Computed values

DFT (PBEsol) predicts that BaMg₃Al₂ (space group #191) has an E_form of -0.1 eV/atom. a learned potential, at 300 K with vibrations, on a structure that the potential relaxed and DFT didn't gives LiCuGa (space group P-3m1) a volume at 300 K from a machine-learned potential including vibrational effects of 13.44 Å³ per atom. r2SCAN+rVV10 predicts that Sn₅C₆Te₃ (space group #156) has a theoretical band gap of 0.0 eV. Experimentally, NaBr (Fm-3m) has a formation enthalpy of -359.9 kJ/mol, or -1.865 eV/atom (298 K, thermochemical tables). r2SCAN+rVV10 gives rock-salt sodium bromide an E_form of -1.8 eV/atom. DFT (r2SCAN) gives NaTbSiO₄ (space group #62) a V/N of 13 Å³ per atom. linear response in PBEsol gives Ti₂Ta₂Cu₃ (space group #191) a λe-ph of 0.60. a fit to the RPA's screening (on r2SCAN's bands) predicts that KNa₂BP₂ (space group #12) has a range-separation parameter of the model dielectric function of 1.11 Å⁻¹. r2SCAN, for the best-conducting or the mean polarisation predicts that MgHgIn (space group Pmma) has a lowest plasmon energy (best-conducting or mean polarization) of 10.11 eV. hybrid DFT (HSE06) predicts that RbVO₂F₂ (space group #38) has a theoretical band gap of 3.4 eV. r2SCAN+rVV10 with independent particles and HSE06's gap, where absorption reaches 1 per μm predicts that BaSnTeS (space group P4mm) (remark: by direct transitions alone, 0.13 eV above the indirect gap) has a photon energy at which the absorption coefficient reaches 1 μm⁻¹ of 0.90 eV. the relaxation of a second structure type (PBEsol) predicts that LiAlSi (space group #129) (type: half-Heusler) has a volumetric change ΔV/V on adopting the C1_b (half-Heusler) structure of -1.9 % and a change in DFT band gap on going to the half-Heusler structure of 0.00 eV. DFT (r2SCAN) predicts that ThAuSn (space group #194) has a V/N of 25 Å³ per atom. r2SCAN+rVV10 with independent particles and r2SCAN+rVV10's gap predicts that LiGeSbTe3 (space group P3m1) (gap: own, wavelength: 589, thickness: 500) has a polarization anisotropy of the absorption onset of 0.01 eV, an optical absorption coefficient α at 589 nm of 94.53 per μm, a photovoltaic efficiency limit for an absorber thickness of 500 nm of 25.9 % and an IPA optical dielectric constant of 27.48. PBEsol, from the optical spectrum predicts that Nb₃Te₄ (space group #221) (wavelength: 633, thickness: 10) has a plasma frequency of the Drude term of 4.85 eV. DFT (PBE) gives Ir₂MnSi (space group #225) a V/N of 14 Å³ per atom. DFT (r2SCAN) gives ZrCu₂Cd (space group #225) a V/N of 16 Å³ per atom.